First-principles data

Experimentally, BiBr (C2/m) has a band gap of 0.26 eV (4.2 K, scanning tunnelling spectroscopy away from step edges).
Task: estimate the HSE06 result for alpha-BiBr (C2/m).
Answer: calculated Eg 1.01 eV

Q: What does r2SCAN give for Al2UO6 (C2/m)?
A: The calculated Eg is 1.93 eV.

Q: What does HSE06 give for Ba2Be3N3Cl (P321)?
A: The calculated Eg is 0.82 eV.

Q: What does HSE06 give for Sr2YVO6 (P2_1/c)?
A: The calculated Eg is 3.08 eV.

Q: What does HSE06 give for KLiTiO3 (Cmcm)?
A: The calculated Eg is 5.26 eV.

Q: What does rev-vdW-DF2 give for CsSnF3 (R3m)?
A: The calculated Eg is 3.00 eV.

Task: estimate the HSE06 result for SrTiCl6 (P-1).
Answer: calculated Eg 3.54 eV

Task: estimate the HSE06 result for SnWO3F2 (P1).
Answer: calculated Eg 3.43 eV

Q: What does HSE06 give for La4BiO4(SO4)(OH)S2 (P2_1/c)?
A: The calculated Eg is 1.39 eV.

Task: estimate the r2SCAN+rVV10 result for LaIrPtSi2 (I-4m2).
Answer: calculated Eg 0.00 eV

Q: What does HSE06 give for NHF6 (I-42m)?
A: The calculated Eg is 5.90 eV.

Task: estimate the r2SCAN+rVV10 result for Re2Se3S (Imm2).
Answer: calculated Eg 0.60 eV

Task: estimate the r2SCAN result for Ni2GaAl2Ge (P-4m2).
Answer: calculated Eg 0.00 eV

Q: What does r2SCAN give for LaBiI2F (P-3m1)?
A: The calculated Eg is 0.51 eV.

Task: estimate the HSE06 result for ZnNb2S4 (Pmc2_1).
Answer: calculated Eg 0.22 eV

Q: What does HSE06 give for BiThO2(IO4) (Pc)?
A: The calculated Eg is 2.98 eV.